r²SCAN+DMFT at 600 K with a fixed double counting, paramagnetic gives orthorhombic FeMnP (Pnma) (double counting: fixed, kelvin: 600) a paramagnet's gap by DMFT of 0.0 eV and a largest instantaneous local moment along one axis by DMFT of 2.94 μB.
r²SCAN+DMFT at 600 K with a fixed double counting, paramagnetic gives Pt$_{2}$Ni$_{13}$ (P-1) (double counting: fixed, kelvin: 600) a paramagnet's gap by DMFT of 0.0 eV and a paramagnet's largest lasting local moment along one axis by DMFT of 0.34 μB.
r²SCAN+DMFT at 600 K with a fixed double counting, paramagnetic predicts that C14 Mn$_{2}$Ti (double counting: fixed, kelvin: 600) has a paramagnet's gap by DMFT of 0.0 eV.
r²SCAN+DMFT at 600 K with a fixed double counting, paramagnetic gives A-site-ordered perovskite calcium copper ruthenate (double counting: fixed, kelvin: 600) a paramagnet's gap by DMFT of 0.0 eV.
r²SCAN+DMFT at 600 K with a fixed double counting, paramagnetic gives Zn$_{3}$Co (I4/mmm) (double counting: fixed, kelvin: 600) a paramagnet's gap by DMFT of 0.0 eV.
r²SCAN+DMFT at 600 K, paramagnetic gives Lu2NiMnO6 (P21/c) (double counting: following, kelvin: 600) a paramagnet's gap by DMFT of 3.0 eV, a paramagnet's largest lasting local moment along one axis by DMFT of 2.92 μB and a largest instantaneous local moment along one axis by DMFT of 3.10 μB. As measured, Lu2NiMnO6 (P21/c) has a band gap of 1.56 eV (UV-visible absorption).
r²SCAN+DMFT at 600 K with a fixed double counting, paramagnetic predicts that iron monoaluminide (FeAl) (P4/mmm) (double counting: fixed, kelvin: 600) has a paramagnet's gap by DMFT of 0.0 eV. As measured, FeAl (Pm-3m) has a band gap of 0 eV (metallic, no gap).
r²SCAN+DMFT at 600 K with a fixed double counting, paramagnetic gives Co$_{2}$La$_{2}$Ge$_{2}$C (C2/m) (double counting: fixed, kelvin: 600) a paramagnet's gap by DMFT of 0.0 eV and a mass enhancement by DMFT of 1.19.